Computed values

Crystal & Symmetry & System & Method & Result & experimental value \\
\hline
cubic magnesia (MgO) & F-43m, No. 216 & - & WC & energy of formation -2.7 eV per atom & MgO (rock salt, Fm-3m): formation enthalpy -143.9 kcal/mol \\
tetragonal Ba2O6SnTi & P4/mmm, No. 123 & +1% uniaxial strain along [100] & GGA-PBEsol & lattice constant c 8.078 Å; density 6.625 g/cm³; mean distance to the nearest neighbour 2.166 Å; shortest distance from O to its first shell of neighbours 1.942 Å; longest distance from O to its first shell of neighbours 2.097 Å; mean transverse strain -0.243 % & - \\
trigonal CaMg2Sb2 & P-3m1, No. 164 & - & HSE06@PBE & calculated smallest direct gap 1.987 eV & - \\
CoNiGe & P3m1 & - & PET-OMat-S (machine-learned potential) & volume 12 Å³ per atom & - \\
rhombohedral Ca2O2SSe & R3m, No. 160 & - & AM05 & energy of formation -1.7 eV per atom & - \\
W3MoSe7Te & P3m1 & +1% uniaxial strain along [1-100] & rev-vdW-DF2 & calculated smallest direct gap 0.930 eV & - \\
hexagonal MoNbS4 & P-6m2, No. 187 & -1.2% biaxial strain in the (0001) plane & PBE+D3(BJ) & lowest optical phonon at the zone centre (negative if imaginary) 31.40 cm⁻¹ & - \\
tetragonal Ba2F2GaO4Sc & I4/mmm, No. 139 & -0.5% biaxial strain in the (110) plane & LDA & mean electron mass 0.49 electron masses & - \\
zinc-blende silicon carbide & - & - & GGA-PBEsol & energy relative to the P3m1 structure 0.74 meV/atom & - \\
α-quartz silicon dioxide & P3121, No. 152 & +1% biaxial strain in the (0001) plane & PBE+D3(BJ) & volume 13 Å³ per atom & unstrained SiO2 (P3221): volume 12.57 Å³/atom (diffraction) \\
Ruddlesden-Popper O4Sr2Zr & I4/mmm, No. 139 & -0.8% uniaxial strain along [001] & HSE06@PBE & calculated smallest direct gap 5.240 eV & - \\
CdIn2Se4 & Ama2 & - & MACE-MPA-0 (machine-learned potential) & energy of formation -0.6 eV per atom & - \\